Calculated properties

| Compound | Symmetry | Case | Functional | Remark | Result | observed |
|---|---|---|---|---|---|---|
| Ta3NbC4 | R-3m, No. 166 | - | HSE06 | - | density of states within about 0.4 eV of the Fermi energy 0.266 states/eV per atom | - |
| Sc2CuAl | P4/mmm | - | LDA | - | density of states within about 0.4 eV of the Fermi energy 0.736 states/eV per atom; Hill shear modulus 48.96 GPa; E_Hill 125.3 GPa; elastic modulus C11 135.7 GPa; elastic modulus C12 65.73 GPa; elastic modulus C13 81.35 GPa | - |
| Sc4TiAl3 | P4/mmm | Lu substituting for Sc, 1 in 16 | r2SCAN | - | density of states within about 0.4 eV of the Fermi energy 0.521 states/eV per atom; spin polarisation in the vicinity of the Fermi level -0.48 %; net spin magnetic moment per cell 14.2 μB; maximum local spin moment 1.956 μB | - |
| Y2CoIn | Cmcm, No. 63 | - | vdW-DF2 | - | density of states within about 0.4 eV of the Fermi energy 0.832 states/eV per atom | - |
| Ag2In9Pb | P1, No. 1 | middle impurity pair | HSE06 | - | density of states within about 0.4 eV of the Fermi energy 0.386 states/eV per atom | - |
| ZrTi7C4 | Pm | - | BEEF-vdW | - | density of states within about 0.4 eV of the Fermi energy 0.667 states/eV per atom | - |
| low-temperature orthorhombic La2CuO4 | - | cobalt atom occupying a copper lattice site, site fraction 1/4 | r2SCAN | doubtful: the cells may be in different spin or electronic states, so their differences needn't come from the stated change | density of states within about 0.4 eV of the Fermi energy 0.040 states/eV per atom | - |
| Mn5FeGeGa | Amm2, No. 38 | - | HSE06 | - | density of states within about 0.4 eV of the Fermi energy 0.360 states/eV per atom; spin polarisation in the vicinity of the Fermi level -33.45 %; maximum local spin moment 4.245 μB | - |
| Y2IrGa | P4/mmm, No. 123 | neutral iridium vacancy defect, supercell size: 32 atoms | r2SCAN | - | density of states within about 0.4 eV of the Fermi energy 0.485 states/eV per atom | - |
| IrCuAl2 | Cmme, No. 67 | lead atom occupying an iridium lattice site, 12.5% Pb-doped | MVS | - | density of states within about 0.4 eV of the Fermi energy 0.229 states/eV per atom | - |
| SrScPd2Al | I-4m2, No. 119 | lead atom occupying an aluminum lattice site, site fraction 1/5 | r2SCAN | - | density of states within about 0.4 eV of the Fermi energy 0.678 states/eV per atom | - |
| NbTi3O8 | Pmm2, No. 25 | neutral interstitial titanium, supercell size: 24 atoms | r2SCAN+SOC | - | density of states within about 0.4 eV of the Fermi energy 0.614 states/eV per atom | - |
| InTeS | Cmcm, No. 63 | bismuth atom occupying a tellurium lattice site, site fraction 1/12 | BEEF-vdW | - | density of states within about 0.4 eV of the Fermi energy 0.209 states/eV per atom | - |
| Sr5Ge3 | I4/mcm, No. 140 | silicon atom occupying a germanium lattice site (8-fold site), site fraction 1/12 | r2SCAN | - | density of states within about 0.4 eV of the Fermi energy 0.422 states/eV per atom | - |
| Ba3ScFe2O9 | P-3m1, No. 164 | neutral scandium-on-barium antisite (site 2 of 2), supercell size: 30 atoms | HSE06 | - | density of states within about 0.4 eV of the Fermi energy 0.075 states/eV per atom; spin polarisation in the vicinity of the Fermi level 92.83 %; net spin magnetic moment per cell 15 μB; maximum local spin moment 4.061 μB | - |
| Ti3Mo2C5 | C2/m | - | WC | - | density of states within about 0.4 eV of the Fermi energy 0.379 states/eV per atom | - |
| YCu3Al2 | Cmcm, No. 63 | neutral aluminum-on-yttrium antisite, supercell size: 24 atoms | PBEsol | - | density of states within about 0.4 eV of the Fermi energy 0.426 states/eV per atom | - |
| bcc Na | - | - | r2SCAN+rVV10 | doubtful | density of states within about 0.4 eV of the Fermi energy 0.513 states/eV per atom | - |
| Ba2AgO3 | Immm, No. 71 | lead atom occupying a silver lattice site, 11.1% Pb-doped | HISS | - | density of states within about 0.4 eV of the Fermi energy 0.057 states/eV per atom | - |
| BaPd2Sb2 | P4/nmm | - | optB88-vdW | - | density of states within about 0.4 eV of the Fermi energy 0.519 states/eV per atom | - |
| IrNi5 | C2/m | neutral Ir-on-Ni antisite (site 1 of 3), 36-atom cell | PBEsol | - | density of states within about 0.4 eV of the Fermi energy 1.594 states/eV per atom; spin polarisation in the vicinity of the Fermi level -21.65 %; net spin magnetic moment per cell 16.38 μB; maximum local spin moment 0.584 μB | - |
| Pt4Mg5Ga | C2/m, No. 12 | - | HSE12s+SOC | - | density of states within about 0.4 eV of the Fermi energy 0.354 states/eV per atom | - |
| ZrMo2B4 | C2/m | Ta substituting for Mo, 1 in 10 | r2SCAN+SOC | - | density of states within about 0.4 eV of the Fermi energy 0.327 states/eV per atom | - |
| TaIr | Pmma, No. 51 | tungsten atom occupying an iridium lattice site (site 1 of 2), site fraction 1/12 | PBEsol | - | density of states within about 0.4 eV of the Fermi energy 0.778 states/eV per atom | - |
| RhPt5In2 | Pbam, No. 55 | gold atom occupying a rhodium lattice site, site fraction 1/4 | r2SCAN | - | density of states within about 0.4 eV of the Fermi energy 0.701 states/eV per atom | - |
| Ti3Rh | Cmcm | Ta substituting for Ti (site 1 of 2), 1 in 24 | HSE06 | - | density of states within about 0.4 eV of the Fermi energy 0.568 states/eV per atom | - |
| β-Nb2C | P-31m, No. 162 | lanthanum atom occupying a niobium lattice site, 5.56% La-doped | r2SCAN | - | density of states within about 0.4 eV of the Fermi energy 0.537 states/eV per atom | - |
| CsCl-type FeAl | - | - | r2SCAN | - | density of states within about 0.4 eV of the Fermi energy 1.034 states/eV per atom; spin polarisation in the vicinity of the Fermi level -79.13 %; maximum local spin moment 0.875 μB | ordered moment 0 μB (for Fe) |
| WMo14Al | P4/mmm, No. 123 | neutral molybdenum vacancy defect (site 3 of 5), supercell size: 32 atoms | r2SCAN | - | density of states within about 0.4 eV of the Fermi energy 0.679 states/eV per atom | - |
| TiIr2Cu | P4/mmm, No. 123 | neutral titanium vacancy defect, supercell size: 32 atoms | HSE06 | - | density of states within about 0.4 eV of the Fermi energy 0.670 states/eV per atom | - |
| La5Ag4Cu | P4/mmm | - | PBEsol | - | density of states within about 0.4 eV of the Fermi energy 1.071 states/eV per atom | - |
| L12 TaCo3 | Pm-3m, No. 221 | aluminum atom occupying a cobalt lattice site, site fraction 1/24 | r2SCAN+rVV10 | - | density of states within about 0.4 eV of the Fermi energy 0.744 states/eV per atom | - |